- A15 Mo3Si (Pm-3n), -1% biaxial strain in the (110) plane: CHGNet 0.3.0 (machine-learned potential) V/N 14.9 Å3/atom [lab value: unstrained Mo3Si (Pm-3n): volume 14.61 Å³/atom (diffraction)]
- ScAlP2 (R-3m): PET-OMAD-S (machine-learned potential) V/N 17.1 Å3/atom
- SnGe$_{2}$SiO$_{8}$ (Pm): DFT (PBEsol) V/N 9.7 Å3/atom
- NiAs-type iron(II) selenide, (0001) plane strained biaxially by -1.5%: DFT (PBE) V/N 15.6 Å3/atom [lab value: unstrained FeSe (P63/mmc): volume 17.02 Å³/atom (diffraction)]
- Nb$_{3}$TaO$_{8}$ (Cmmm): r2SCAN meta-GGA V/N 11.8 Å3/atom
- Sb2S3 (R-3m): PBE+D3(BJ) V/N 23.6 Å3/atom [lab value: Sb2S3 (Pnma): volume 24.37 Å³/atom (diffraction)]
- simple cubic tin: r2SCAN meta-GGA V/N 28.6 Å3/atom [lab value: Sn (I41/amd): volume 27.06 Å³/atom (298 K, diffraction)]
- TiO2(B) (C2/m), -0.75% uniaxial strain along [010]: DFT (PBEsol) V/N 11.8 Å3/atom [lab value: unstrained TiO2 (P42/mnm): volume 10.39 Å³/atom (300 K, diffraction)]
- CoFe$_{3}$B$_{4}$ (Imm2), uniaxial strain ∥ [100]: +1%: MACE-MPA-0 (machine-learned potential) V/N 7.8 Å3/atom
- CuTaO3 (Cmcm): PW91 (remark: doubtful: it relaxed to a cell whose proportions differ from the given one's by over 8%) V/N 15.5 Å3/atom
- VNb$_{4}$C$_{2}$N$_{3}$ (P-6m2): PET-OMat-S (machine-learned potential) V/N 10.9 Å3/atom
- lithium calcium silicate (P3$_{1}$21): rigid-ion Morse (force field) V/N 11.1 Å3/atom [lab value: Li2CaSiO4 (I-42m): volume 10.33 Å³/atom (diffraction)]
- WNbTa$_{4}$CN$_{5}$ (Pm), uniaxial strain ∥ [010]: +1.5%: SevenNet-0 (machine-learned potential) V/N 11.5 Å3/atom
- Mn2Co2N (P4/mmm), -1% biaxial strain in the (110) plane: PET-OMat-S (machine-learned potential) V/N 10.5 Å3/atom
- InGaO3 (R-3), +3.6% biaxial strain in the (0001) plane: DFT (PBE) V/N 12.1 Å3/atom [lab value: unstrained InGaO3 (P63/mmc): volume 11.42 Å³/atom (diffraction)]
- Mo$_{2}$WTa$_{2}$ (I4mm), (001) plane strained biaxially by -0.75%: DFT (PBEsol) V/N 16.0 Å3/atom
- WO3 (Cmcm): DFT-LDA V/N 13.6 Å3/atom [lab value: WO3 (P21/c): volume 13.24 Å³/atom (diffraction)]
- Ba2PCl (R-3m): DFT (PBEsol) V/N 33.9 Å3/atom [lab value: volume 35.15 Å³/atom (diffraction)]
- TiHf$_{2}$O$_{6}$ (P-3m1), at 10 gigapascals: DFT (PBEsol) V/N 9.8 Å3/atom
- Al$_{2}$FeF$_{9}$ (P-3m1), (0001) plane strained biaxially by -2%: DFT (PBE) V/N 12.9 Å3/atom
- ScFe3Mn3Sn6 (P6mm), +1.5% biaxial strain in the (0001) plane: DFT (PBE) V/N 17.8 Å3/atom
- BN (F-43m), -3% uniaxial strain along [111]: GFN1-xTB (tight binding) V/N 5.7 Å3/atom [lab value: unstrained BN (F-43m): volume 5.91 Å³/atom (diffraction)]
- silver arsenide (Pmm2), (001) plane strained biaxially by +2%: rev-vdW-DF2 V/N 18.4 Å3/atom
- anti-CdCl2-type caesium oxide, (0001) plane strained biaxially by -3.6%: DFT (PBE) V/N 36.2 Å3/atom [lab value: unstrained Cs2O (R-3m): volume 33.10 Å³/atom (diffraction)]
- TiScN$_{2}$ (P4/mmm): SevenNet-0 (machine-learned potential) V/N 10.6 Å3/atom
- Zn$_{2}$CdS$_{3}$ (P3m1), (0001) plane strained biaxially by -2.4%: PET-MAD-S 1.6 (machine-learned potential) V/N 20.7 Å3/atom
- Ga$_{2}$SeS (P3m1): DFT-LDA V/N 22.0 Å3/atom
- PbPd$_{2}$Y$_{2}$ (P4/mbm), uniaxial strain ∥ [001]: +0.5%: DFT (PBEsol) V/N 21.8 Å3/atom [lab value: unstrained PbPd2Y2 (P4/mbm): volume 21.95 Å³/atom (diffraction)]
- In$_{2}$PAs (Pm), (001) plane strained biaxially by +0.5%: GFN1-xTB (tight binding) V/N 27.4 Å3/atom
- β-germanium nitride, (0001) plane strained biaxially by +1%: MACE-MPA-0+D3(BJ) (machine-learned potential) V/N 12.6 Å3/atom
- Sn$_{2}$NiCu$_{5}$ (Amm2), at 5 gigapascals: PET-OMat-S (machine-learned potential) V/N 13.6 Å3/atom
- aluminum tantalate (P-4m2): DFT (PBEsol) V/N 9.7 Å3/atom [lab value: AlTaO4 (C2/m): volume 11.73 Å³/atom (diffraction)]